When tetragonal TeI<sub>4</sub> (space group No. 141) (+2.25% uniaxial strain along [001]) is calculated with r2SCAN+D3(BJ), the average volume per atom is 43.2 A^3/atom.

We ran r2SCAN+D3(BJ) on tetragonal SO<sub>3</sub> (space group No. 114) (at 2 GPa) and found that its average volume per atom is 12.0 A^3/atom. In the lab, SO3 (Pna21) at ambient pressure shows a volume of 14.49 Å³/atom (diffraction).

When orthorhombic W<sub>3</sub>Ta (space group No. 71) (+3% biaxial strain in the (100) plane) is calculated with DFT-PBEsol, the average volume per atom is 16.7 A^3/atom.

We ran DFT-HSE06 on tetragonal WRbCsO<sub>4</sub> (space group No. 82) and found that its average volume per atom is 31.4 A^3/atom.

When Ba3CaGe2O9 (space group P-3m1) is calculated with DFT-PBEsol, the average volume per atom is 13.5 A^3/atom.

When CrRuIr2 (space group P4/mmm) is calculated with DFT-r2SCAN (remark: doubtful), the average volume per atom is 13.8 A^3/atom.

We ran DFT-r2SCAN on ZrAuAl (space group Pnma) and found that its average volume per atom is 18.4 A^3/atom.

We ran rVV10 on C3H3IN2O3 (space group P21/m) (at 1.5 GPa) and found that its average volume per atom is 11.6 A^3/atom.

We ran DFT-PBEsol on monoclinic SnAlAgS<sub>4</sub> (space group No. 5) and found that its average volume per atom is 23.1 A^3/atom.

When Mn3B4 (space group Immm) (-2.4% biaxial strain in the (100) plane) is calculated with MACE-MPA-0 (machine-learned potential), the average volume per atom is 7.3 A^3/atom. Measurements on unstrained Mn3B4 (Immm) find a volume of 8.24 Å³/atom (diffraction).

When orthorhombic TaIn<sub>2</sub>PO<sub>8</sub> (space group No. 65) (at 6 GPa) is calculated with DFT-HSE06, the average volume per atom is 10.7 A^3/atom.

We ran DFT-HSE06 on Cs5AuO2Te (space group P4/mmm) (-0.75% uniaxial strain along [001]) and found that its average volume per atom is 39.3 A^3/atom.

We ran DFT-r2SCAN on Ba2AuP (space group R3m) and found that its average volume per atom is 36.9 A^3/atom.

We ran DFT-PBEsol on monoclinic Al<sub>5</sub>AgNi<sub>2</sub>Co<sub>2</sub> (space group No. 10) (at 2 GPa) and found that its average volume per atom is 12.2 A^3/atom.

We ran DFT-r2SCAN on orthorhombic Ti<sub>5</sub>Co<sub>6</sub>Ir (space group No. 65) and found that its average volume per atom is 12.6 A^3/atom.

When Zr2Ni12Si7 (space group P-3) (-3.6% biaxial strain in the (11-20) plane) is calculated with DFT-HSE06, the average volume per atom is 11.7 A^3/atom.

When Cu2CoGeSe4 (space group I-42m) is calculated with DFT-r2SCAN (remark: not the ground state), the average volume per atom is 21.3 A^3/atom.

We ran DFT-PBEsol on tetragonal MnRuLaSi<sub>2</sub> (space group No. 119) and found that its average volume per atom is 17.0 A^3/atom.

When monoclinic Ta<sub>2</sub>GaAlO<sub>8</sub> (space group No. 8) is calculated with DFT-PBEsol, the average volume per atom is 12.1 A^3/atom.

We ran DFT-PBEsol on tetragonal Ru<sub>2</sub>N (space group No. 141) and found that its average volume per atom is 11.1 A^3/atom.

We ran SevenNet-l3i5+D3(BJ) (machine-learned potential) on AgNCO (space group P21/m) (at 1.5 GPa) and found that its average volume per atom is 13.5 A^3/atom. Experiment gives AgNCO (P21/m) at ambient pressure a volume of 14.89 Å³/atom (diffraction).

We ran vdW-DF on MgCd2SnSe4 (space group Imm2) and found that its average volume per atom is 32.7 A^3/atom.

When rhombohedral CuKF<sub>6</sub> (space group No. 148) is calculated with PET-MAD-S 1.6 (machine-learned potential), the average volume per atom is 13.6 A^3/atom.

When tetragonal TlKCl<sub>4</sub> (space group No. 88) (+1.5% biaxial strain in the (100) plane) is calculated with DFT-r2SCAN, the average volume per atom is 31.1 A^3/atom. Measurements on unstrained TlKCl4 (I41/a) find a volume of 30.33 Å³/atom (diffraction).